r2SCAN run on intermetallic U2Pt2In in No. 127 finished: formation energy from the elements = -0.80 eV/atom
r2SCAN run on BaP2O6 in No. 5 finished: mass per unit volume = 3.58 g cm⁻³, formation energy ΔEcp relative to the most competing phases = 53 meV per atom, atomisation energy per atom = 5.56 eV/atom [experiment: BaP2O6 (amorphous): density 3.66 g/cm³ (melt-quenched glass)]
r2SCAN run on SrSO3 in No. 160 finished: r2SCAN high-frequency relative permittivity = 3.02
HSE06 run on half-Heusler YPdSb finished: theoretical minimum vertical gap between the valence and conduction bands = 1.35 eV
LAK run on rubidium lithium phosphide RbLi2P in No. 59 finished: cell volume per atom = 23.0 Å3/atom
r2SCAN+U fit to orders, Monte Carlo run on NiPdF6 in R-3 finished: Curie temperature TC by total-energy mapping = 12 K [experiment: Curie temperature 6 K]
r2SCAN+U run on thallium cobalt vanadium chloride Tl2CoVCl6 in No. 225 finished: mass per unit volume = 5.02 g cm⁻³, formation energy ΔEcp relative to the most competing phases = 36 meV per atom
r2SCAN run on Pd2HgIn in Fm-3m finished: net magnetization = 0.00 μ_B/atom
PBE run on Li2CrAs2 in I-42d finished: cell volume per atom = 20.6 Å3/atom
r2SCAN+rVV10 run on KEu2InS4 in I-42m finished: net magnetization = 1.75 μ_B/atom
the RPA on formation and cohesion (on PBEsol's orbitals) run on B20 CoSi finished: RPA cohesive energy = 4.82 eV/atom
r2SCAN linear response run on Ba2MnReO6 in Fm-3m, transition: Curie finished: Weiss constant θ from linear-response Jij = 292 K, magnon bandwidth from linear-response theory = 47 meV
r2SCAN run on lanthanum gold antimonide LaAuSb in No. 194 finished: cell volume per atom = 27.2 Å3/atom [experiment: volume 26.13 Å³/atom (295 K, diffraction)]
r2SCAN run on Li7Nb7O8S6 in No. 143 finished: formation energy from the elements = -2.08 eV/atom
PBE run on Na2TiTeO6 in No. 146 finished: mass per unit volume = 4.07 g cm⁻³, formation energy ΔEcp relative to the most competing phases = -31 meV per atom, atomisation energy per atom = 4.79 eV/atom
r2SCAN run on yttrium germanide Y3Ge2 in No. 127 finished: formation energy from the elements = -0.89 eV/atom
r2SCAN run on ScNiSn in P63/mmc finished: net magnetization = 0.00 μ_B/atom
PBE run on CuAuF5 in P-1 finished: cell volume per atom = 15.0 Å3/atom [experiment: volume 13.74 Å³/atom (diffraction)]
r2SCAN+U+rVV10 run on manganese niobium bromide MnNbBr6 in No. 149 finished: theoretical E_gap = 0.24 eV
HSE06+D3 run on potassium bismuth technetium oxide KBiTc2O6 in No. 146 finished: theoretical minimum vertical gap between the valence and conduction bands = 2.55 eV, mass per unit volume = 7.38 g cm⁻³
r2SCAN run on cadmium platinum oxide CdPt3O6 in No. 65 finished: mass per unit volume = 11.23 g cm⁻³, formation energy ΔEcp relative to the most competing phases = -60 meV per atom, atomisation energy per atom = 4.35 eV/atom
GW (G0W0@r2SCAN) run on intermetallic Li4ScMgBi3 in No. 20, start: r²SCAN finished: theoretical E_gap = 1.91 eV
r2SCAN run on zinc manganese selenide ZnMnSe2 in No. 156 finished: net magnetization = 0.00 μ_B/atom
r2SCAN run on copper iron sulfide CuFeS4 in No. 14 finished: formation energy from the elements = -0.32 eV/atom